Ta8Ru3Zn (P4/mmm), pressure: 4 GPa
functional: r2SCAN meta-GGA
DOS near EF (about ±0.4 eV): 0.699 states/eV per atom

TiMo3Se2Te6 (P3m1)
functional: HSE06 hybrid DFT
DOS near EF (about ±0.4 eV): 0.118 states/eV per atom

LaMnSiN (P4/nmm), (001)-layered antiferromagnetic order
functional: r2SCAN meta-GGA
DOS near EF (about ±0.4 eV): 0.530 states/eV per atom
highest spin magnetic moment among all atomic sites: 2.440 μB
energy relative to the FM-initialized state: -7.85 meV per Mn atom

V4Rh4As3P (Pm), on the lattice of Nb4Rh4As3P
functional: DFT (PBEsol)
DOS near EF (about ±0.4 eV): 0.805 states/eV per atom
spin polarisation near the Fermi level: 35.47 %
highest spin magnetic moment among all atomic sites: 0.979 μB

Sn2In2Te5 (P3m1), P3m1-type order, 21% pairs of dissimilar atoms
functional: r2SCAN+rVV10
DOS near EF (about ±0.4 eV): 0.343 states/eV per atom
total energy minus that of the P-3m1 configuration in which 29% of pairs are unlike: -0.527 meV/atom

Y2HfTaZn12 (P-6m2)
functional: DFT-LDA
DOS near EF (about ±0.4 eV): 0.424 states/eV per atom

Sc6NiPt3Cu6 (P-6), at 6 GPa
functional: OFR2
DOS near EF (about ±0.4 eV): 0.666 states/eV per atom

Ba5Sr3Ca2Zn2 (I4mm), I4mm order with 53% unlike pairs
functional: MS-B86bl
DOS near EF (about ±0.4 eV): 1.265 states/eV per atom

Co3Sn4 (C2/m), ferromagnetic configuration
functional: EV93
DOS near EF (about ±0.4 eV): 0.874 states/eV per atom
spin polarisation near the Fermi level: -30.53 %
highest spin magnetic moment among all atomic sites: 0.634 μB

YCo3 (R-3m), +1.6% uniaxial strain along [0001]
functional: DFT (PBEsol)
DOS near EF (about ±0.4 eV): 1.327 states/eV per atom
spin polarisation near the Fermi level: -55.73 %
highest spin magnetic moment among all atomic sites: 1.433 μB
energy relative to the unstrained structure: 1.722 meV/atom
uniaxial tensile stress (negative in compression): 2.681 GPa
measured: unstrained YCo3 (R-3m): ordered moment = 0.8 μB (single crystal, for Co, polarised neutron diffraction)

LaCr4Se8 (R-3m), spins ferromagnetic
functional: r2SCAN meta-GGA
DOS near EF (about ±0.4 eV): 0.296 states/eV per atom
spin polarisation near the Fermi level: 75.76 %
highest spin magnetic moment among all atomic sites: 3.116 μB

Ga2Sn4BiAs (Aem2), biaxial ε∥ = +3.6%, (001) plane
functional: r2SCAN meta-GGA
DOS near EF (about ±0.4 eV): 0.143 states/eV per atom
energy relative to the unstrained structure: 16.12 meV/atom
half-trace of the in-plane stress tensor (compression negative): 2.133 GPa

NbMoCo (Cm)
functional: HSE06 hybrid DFT
DOS near EF (about ±0.4 eV): 0.622 states/eV per atom

URh2Si2 (Fmmm), biaxial ε∥ = +2.25%, (110) plane
functional: TM
DOS near EF (about ±0.4 eV): 0.948 states/eV per atom
highest spin magnetic moment among all atomic sites: 2.024 μB
measured: unstrained URh2Si2 (ThCr2Si2 type, I4/mmm): ordered moment = 1.95 μB (for U)

RbV2S2O (P4/mmm)
functional: DFT-LDA
DOS near EF (about ±0.4 eV): 0.442 states/eV per atom
highest spin magnetic moment among all atomic sites: 1.514 μB

Pt4Se7Te (P3m1)
functional: r2SCAN+D3(BJ)
DOS near EF (about ±0.4 eV): 0.262 states/eV per atom